Th4Si3Te2 (P-6m2, No. 187)
functional: DFT-r2SCAN
volume: 27 Å³/atom

AuCu3-type PrSn3
functional: DFT-PBEsol
energy of formation: -0.6 eV/atom
experiment: formation enthalpy -55.94 kcal/mol (AuCu3 type, 298 K, DTA)

Cr2Se2ICl (Pmm2, No. 25)
functional: r²SCAN+rVV10
hole mass in the heaviest direction: 5.57 mₑ
holes' distance to the next band at their edge: 0.33 eV
electrons' least distance to the next band, among the states near their edge: 0.02 eV
holes' least distance to the next band, among the states near their edge: 0.00 eV

Sb4O5Br2 (P21/c)
functional: DFT-HSE06
calculated band gap: 3.2 eV
experiment: band gap 3.4 eV (powder, UV-vis absorption edge)

ThBN (Cmcm, No. 63)
functional: DFT-r2SCAN
density: 10.56 g/cm³
cohesive energy: 6.98 eV/atom
states at Fermi level: 0.267 per eV per atom

Mg2Ga (P-62m, No. 189)
functional: r²SCAN, from the optical spectrum
plasma energy of the free electrons: 5.46 eV

CuI (P-3m1)
functional: r²SCAN+rVV10
density-of-states mass of the electrons: 0.25 mₑ
electron mass in the lightest direction: 0.18 mₑ
electron mass in the heaviest direction: 0.31 mₑ
electrons' distance to the next band at their edge: 1.42 eV
density-of-states mass of the holes: 3.87 mₑ
hole mass in the lightest direction: 2.00 mₑ
experiment: CuI (F-43m): hole mass 1.4 m_e (from emission band temperature shift, exciton-electron collision emission); CuI (γ, zincblende, F-43m): electron mass 0.3 m_e

LaI2 (I4/mmm, No. 139)
functional: r²SCAN+rVV10
highest plasma frequency of any direction: 2.98 eV
ratio of the middle to the lowest plasma frequency: 4.6

antifluorite K2Te
functional: DFT-HSE06
calculated band gap: 2.9 eV

Zn2PI (I-42d)
functional: r²SCAN+rVV10
remark: without LO-TO splitting
top optical phonon: 412 cm-1

Sr(BF4)2 (I4/m)
functional: DFT-r2SCAN
calculated band gap: 8.8 eV

BaZnH (Cmcm, No. 63)
functional: r²SCAN+rVV10
energy of formation: -0.3 eV/atom

SrCaGe (Pnma, No. 62), temperature: 300
functional: Boltzmann equation in PET-MAD (on a structure that the potential relaxed and DFT didn't)
mean lattice thermal conductivity at 300 K by the Boltzmann equation in a learned potential: 2.10 W/(m K)
lattice thermal conductivity in its best direction at 300 K by the Boltzmann equation in a learned potential: 2.20 W/(m K)
lattice thermal conductivity in its worst direction at 300 K by the Boltzmann equation in a learned potential: 2.00 W/(m K)
ratio of the best direction's lattice thermal conductivity to the worst's at 300 K by the Boltzmann equation in a learned potential: 1.09
mean lattice thermal conductivity with one isotope of each element at 300 K by the Boltzmann equation in a learned potential: 2.20 W/(m K)
mean width of the phonons, as a share of their frequency, at 300 K by the Boltzmann equation in a learned potential: 1.3 %

beta-SnS
functional: r²SCAN+rVV10
net moment: 0.0 μB/atom

HgBr (P-3m1, No. 164)
functional: r²SCAN+rVV10
electron mass in the lightest direction: 0.17 mₑ
electron mass in the heaviest direction: 0.27 mₑ
density-of-states mass of the electrons: 0.22 mₑ
electrons' distance to the next band at their edge: 3.56 eV
electrons' least distance to the next band, among the states near their edge: 3.43 eV
hole mass in the lightest direction: 0.36 mₑ

LiSbP2Se6 (R-3, No. 148)
functional: DFT-r2SCAN
volume: 26 Å³/atom